DFT results

## NiPdGe2 (Pmn2_1, orthorhombic)
PBEsol results
volume: 14.6 Å³ per atom

## Al8NiCuMo2 (P4/mmm, tetragonal), -2.4% biaxial strain in the (100) plane
PET-MAD-S 1.6 (machine-learned potential) results
volume: 16.8 Å³ per atom

## Be (P6_3/mmc, hexagonal), at 12 GPa
PBEsol results
volume: 7.2 Å³ per atom
experiment: Be (P63/mmc) at ambient pressure: volume 8.11 Å³/atom (diffraction)

## MoSnS4 (P-6m2, hexagonal), -1.2% biaxial strain in the (0001) plane
rev-vdW-DF2 results
volume: 19.6 Å³ per atom

## Fe2CoO4 (Fd-3m, cubic)
PBEsol results
volume: 9.1 Å³ per atom

## BiHgAgS3 (Cc, monoclinic)
r²SCAN results
volume: 23.9 Å³ per atom

## cubic BaZrO3 (Pm-3m), +1.6% uniaxial strain along [111]
vdW-DF2 results
volume: 16.1 Å³ per atom
experiment: unstrained BaZrO3 (Pm-3m): volume 14.73 Å³/atom (diffraction)

## Sc2GaN3 (P-6m2), P3m1 order with 33% unlike pairs
PBE results
volume: 12.9 Å³ per atom

## Ba4KSb3O (I4/mcm, tetragonal)
SevenNet-l3i5 (machine-learned potential) results
volume: 37.5 Å³ per atom

## NiMo3B3 (Cmcm, orthorhombic)
PBE results
volume: 10.3 Å³ per atom

## AlPO4 (P21), +3% biaxial strain in the (010) plane
PBE results
volume: 17.2 Å³ per atom
experiment: unstrained AlPO4 (P3121): volume 12.86 Å³/atom (diffraction)

## CrNi3Cs2F12 (R-3m, rhombohedral)
PBE+U results
volume: 15.6 Å³ per atom

## chalcopyrite AgGaS2 (I-42d), +3% biaxial strain in the (001) plane
PBE results
volume: 22.7 Å³ per atom
experiment: unstrained AgGaS2 (I-42d): volume 21.15 Å³/atom (diffraction)

## Na2GeS3 (Cmc21)
rSCAN results
volume: 24.9 Å³ per atom

## Ni2Pt3CuFe2 (Pmmm, orthorhombic)
PBEsol results
remark: not the ground state
volume: 12.8 Å³ per atom

## ordered NiGe0.5Si0.5 (Pm, monoclinic)
PBE results
volume: 12.6 Å³ per atom

## CSiO4 (Cmmm, orthorhombic)
PBEsol results
volume: 7.4 Å³ per atom

## LaLi4Ba (F-43m, cubic)
PET-MAD-S 1.6 (machine-learned potential) results
volume: 30.1 Å³ per atom

## Ge5Si9 (R3m, rhombohedral)
Tersoff (force field) results
volume: 20.9 Å³ per atom

## Ag3Al (Fm-3m)
EAM (force field) results
volume: 17.7 Å³ per atom

## RuZr2NbN4 (Cmmm)
PET-MAD-S 1.6 (machine-learned potential) results
volume: 11.2 Å³ per atom

## HfN (F-43m, cubic)
PBEsol results
volume: 14.4 Å³ per atom
experiment: HfN (Fm-3m): volume 11.53 Å³/atom (diffraction)

## Cs3B2V3O12 (P-62m, hexagonal)
PBE+U results
volume: 12.9 Å³ per atom

## B2 ScAg (Pm-3m)
r²SCAN results
volume: 19.9 Å³ per atom
experiment: volume 19.86 Å³/atom (diffraction)